Calculated properties

compound & symmetry & system & functional & result & experiment \\
\hline
orthorhombic Pd4Cu2InSn & Cmmm, no. 65 & - & DFT-r2SCAN & density ρ 10.69 g cm⁻³; mean distance to the closest neighbouring atom 2.743 Å; a 5.771 Å; lattice parameter b 7.361 Å; lattice parameter c 5.750 Å; mean nearest-neighbour (NN) distance of indium for a coordination number of 12 2.792 Å & - \\
SrHSCl & P63mc & - & DFT-HSE06 & density ρ 2.222 g cm⁻³; mean distance to the closest neighbouring atom 2.155 Å; a 4.564 Å; lattice parameter c 12.94 Å; mean distance between the chlorine site and the 6 closest atoms 3.271 Å & - \\
cubic TiV2Ru & F-43m, no. 216 & - & DFT-r2SCAN & density ρ 7.539 g cm⁻³; mean distance to the closest neighbouring atom 2.618 Å; a 6.046 Å; mean distance between the ruthenium site and the 8 closest atoms 2.618 Å & - \\
PdAuSn & F-43m & - & DFT-r2SCAN & density ρ 11.20 g cm⁻³; mean distance to the closest neighbouring atom 2.729 Å; a 6.302 Å; mean distance between the palladium site and the 4 closest atoms 2.729 Å & - \\
tetragonal LaZn5P & P4/mmm, no. 123 & - & DFT-r2SCAN & density ρ 5.887 g cm⁻³; mean distance to the closest neighbouring atom 2.707 Å; a 4.150 Å; lattice parameter c 8.135 Å; first-shell ⟨d⟩ at the Zn site 3.034 Å & - \\
rhombohedral FrKF2 & R-3m, no. 166 & - & DFT-r2SCAN & density ρ 5.248 g cm⁻³; mean distance to the closest neighbouring atom 2.810 Å; a 4.057 Å; lattice parameter c 19.98 Å; mean distance between the fluorine site and the 6 closest atoms 2.881 Å & - \\
Rb2LiAgThO4 & Cm & - & DFT-HSE06 & density ρ 5.996 g cm⁻³; mean distance to the closest neighbouring atom 2.234 Å; a 13.21 Å; lattice parameter b 3.699 Å; lattice parameter c 7.973 Å; conventional unit cell angle β 124.2 ° & - \\
trigonal Mg3CdZn2Se6 & P3m1, no. 156 & - & DFT-r2SCAN & density ρ 4.285 g cm⁻³; mean distance to the closest neighbouring atom 2.520 Å; a 4.156 Å; lattice parameter c 20.46 Å; mean distance between the selenium site and the 4 closest atoms 2.550 Å & - \\
triclinic CuCdHgAs2O8 & P1, no. 1 & - & DFT-HSE06 & density ρ 5.886 g cm⁻³; mean distance to the closest neighbouring atom 1.786 Å; a 5.033 Å; lattice parameter b 5.780 Å; lattice parameter c 7.120 Å; mean nearest-neighbour (NN) distance of cadmium for a coordination number of 5 2.281 Å & - \\
orthorhombic BAl3P3Sb & Pmm2, no. 25 & - & DFT-r2SCAN & density ρ 3.167 g cm⁻³; mean distance to the closest neighbouring atom 2.311 Å; a 3.787 Å; lattice parameter b 3.796 Å; lattice parameter c 11.18 Å; mean distance between the boron site and the 4 closest atoms 2.170 Å & - \\
cubic Be3ZnSe4 & P-43m, no. 215 & (110) plane strained biaxially by +1.5% & DFT-r2SCAN & density ρ 4.465 g cm⁻³; mean distance to the closest neighbouring atom 2.284 Å; shortest Be–X distance (X in the first shell) 2.265 Å; maximum distance from Be to its first-shell neighbors 2.289 Å; lattice strain perpendicular to the (110) planes -0.774 % & - \\
tetragonal CsKMgSe2 & I-4m2, no. 119 & - & DFT-HSE06 & density ρ 3.294 g cm⁻³; mean distance to the closest neighbouring atom 3.131 Å; a 4.852 Å; lattice parameter c 15.17 Å; mean distance between the potassium site and the 4 closest atoms 2.893 Å & - \\
tetragonal Sr2ZnO2Cl2 & I4/mmm, no. 139 & - & DFT-r2SCAN & density ρ 4.517 g cm⁻³; mean distance to the closest neighbouring atom 2.408 Å; a 4.062 Å; lattice parameter c 15.30 Å; mean distance between the zinc site and the 4 closest atoms 2.031 Å & a = 4.07, c = 15.201 Å (powder, 295 K, X-ray diffraction) \\
tetragonal sodium telluride (Na2Te) & P4/nmm, no. 129 & - & DFT-HSE06 & density ρ 3.211 g cm⁻³; mean distance to the closest neighbouring atom 3.097 Å; a 4.733 Å; lattice parameter c 8.017 Å; first-shell ⟨d⟩ at the Na site 3.468 Å & Na2Te (Fm-3m): density 2.9 g/cm³ \\
cubic Cu7Si & Fm-3m, no. 225 & under uniaxial strain of +1% in the [110] direction & DFT-r2SCAN & density ρ 8.499 g cm⁻³; mean distance to the closest neighbouring atom 2.532 Å; shortest Si–X distance (X in the first shell) 2.532 Å; maximum distance from Si to its first-shell neighbors 2.560 Å; average Poisson strain -0.328 % & - \\
hexagonal MoNi2Al & P63/mmc, no. 194 & - & DFT-r2SCAN & density ρ 7.779 g cm⁻³; mean distance to the closest neighbouring atom 2.422 Å; a 3.981 Å; lattice parameter c 7.474 Å; mean distance between the molybdenum site and the 8 closest atoms 2.581 Å & - \\